## HfCr2In (P4/mmm)
SCAN results
remark: not the ground state; doubtful
density of electronic states g(E) within roughly 0.2 eV on either side of the Fermi level: 0.524 states/eV per atom
Fermi-surface average of vF: 2.906 10⁵ m/s
spin polarization around the Fermi energy: -86.79 %

## hexagonal Bi2Ge3O9 (P63/m)
HSE results
computed min. direct gap: 4.486 eV

## monoclinic Ga3AlN2P2 (Pm)
r²SCAN results
computed min. direct gap: 0.636 eV

## trigonal SrCd2As2 (P-3m1)
r²SCAN results
C33: 87.40 GPa
C44: 27.91 GPa
Poisson's ratio (Voigt–Reuss–Hill average): 0.251
polycrystalline longitudinal sound velocity: 4.020 km s⁻¹
transverse sound velocity vt of the polycrystalline aggregate: 2.319 km s⁻¹
elastic Debye temperature θD: 259.0 K

## rhombohedral Ba3As2O8 (R-3m)
TASK results
hole effective mass (harmonic mean over directions): 2.515 mₑ

## geikielite (magnesium titanium trioxide) (R-3), R-3 ordering, 25% unlike pairs
r²SCAN results
mean atomic volume: 10.2 Å³/atom
measured: MgTiO3 (R-3): volume 10.25 Å³/atom (diffraction)

## orthorhombic SrLuCuS2Se (Cmcm)
r²SCAN results
effective mass of electrons: 0.63 mₑ

## Y3PdNiCuSi3 (P-6), -2.4% biaxial strain in the (0001) plane
MS1 results
computed VBM–CBM gap: 0.00 eV

## monoclinic TaWCr2C4 (C2/m), in the TaWV2C4 lattice
PBEsol+DMFT results
largest screened d-shell local moment in the paramagnetic phase: 0.970 μB
largest instantaneous d-shell moment m_inst: 2.096 μB
quasiparticle mass renormalization: 1.944

## orthorhombic Mo2As2P (Amm2)
r²SCAN results
density of electronic states g(E) within roughly 0.4 eV on either side of the Fermi level: 0.256 states/eV per atom
energy per atom referenced to the Imm2-ordered phase with 30% unlike pairs: -67.80 meV atom⁻¹

## cubic CdAl7 (Fm-3m)
DFT-LDA results
computed VBM–CBM gap: 0.00 eV

## monoclinic Co2Ir3NiAl6 (Pm)
DFT-LDA results
remark: doubtful: it includes the strain energy of another functional's geometry
E_form: -0.83 eV atom⁻¹

## YPd2Mg3 (P6/mmm)
HSE results
E_form: -0.64 eV atom⁻¹

## monoclinic Sn2TeSe6 (C2/m)
r²SCAN+rVV10 results
hole effective mass (harmonic mean over directions): 0.524 mₑ

## trigonal Ga5AlP4Sb2 (P3m1)
PET-OMAD-S (machine-learned potential) results
compression modulus: 65 GPa

## rhombohedral CuLuTe2 (R-3m)
GGA-PBEsol results
E_form: -0.63 eV atom⁻¹

## monoclinic YS2 (yttrium disulfide) (C2/m)
GGA-PBEsol results
remark: without LO-TO splitting
highest Γ-point phonon frequency: 501 cm^-1

## rhombohedral ordered Sn0.5Ge0.25Si0.25 (R3m)
HSE results
computed VBM–CBM gap: 0.00 eV

## Ag2ZnSiS4 (I-4), -4.5% biaxial strain in the (001) plane, other dimensions held
HSE results
computed VBM–CBM gap: 3.18 eV
measured: unstrained Ag2ZnSiS4 (Pc): optical gap 3.28 eV (at an unstated temperature, by diffuse reflectance spectroscopy)

## monoclinic InPO (C2/m)
rev-vdW-DF2 results
computed min. direct gap: 1.088 eV

## carbon dioxide phase III
DFT-LDA results
computed min. direct gap: 6.750 eV

## monoclinic Sn2Cr3Te8 (C2/m)
MACE-MPA-0 (machine-learned potential) results
compression modulus: 25 GPa

## monoclinic MgPb3S4 (C2/m), (001)-plane biaxial strain: +2%, cell clamped out of plane
DFT-LDA results
effective mass of electrons: 0.26 mₑ

## tetragonal Zn2HgS2Te (I-4m2)
DFT-LDA results
remark: doubtful: it includes the strain energy of another functional's geometry
E_form: -0.49 eV atom⁻¹

## tetragonal OsNi6Cu (P4/mmm)
r²SCAN+rVV10 results
remark: doubtful: a missing or small moment may come from starting with too little spin, or none
E_form: 0.11 eV atom⁻¹

## orthorhombic CdSnO2 (Pmm2)
r²SCAN+D3(BJ) results
longest O bond length in the first coordination shell: 2.268 Å

## monoclinic Cs3KAg2As2 (Pm)
PET-MAD-S 1.6+D3(BJ) (machine-learned potential) results
lowest optical phonon frequency at Γ (imaginary shown as negative): 47.54 cm^-1

## orthorhombic HCl (hydrogen chloride) (Pnma), under 6 GPa
r²SCAN+D3(BJ) results
effective mass of electrons: 0.56 mₑ

## monoclinic TiZrVTe6 (Cm), (001) in-plane biaxial strain of +1.6%
DFT-LDA results
net magnetization: 0.16 Bohr magnetons per atom

## rhombohedral SnSb2Te4 (R-3m)
rev-vdW-DF2 results
mean atomic volume: 32.6 Å³/atom
measured: volume 31.94 Å³/atom (diffraction)

## monoclinic KHf2PbS6 (C2/c)
MACE-MPA-0 (machine-learned potential) results
E_form: -1.19 eV atom⁻¹

## rhombohedral Y2IrPd3 (R-3m), under 4 GPa
r²SCAN+SOC results
density of electronic states g(E) within roughly 0.2 eV on either side of the Fermi level: 0.738 states/eV per atom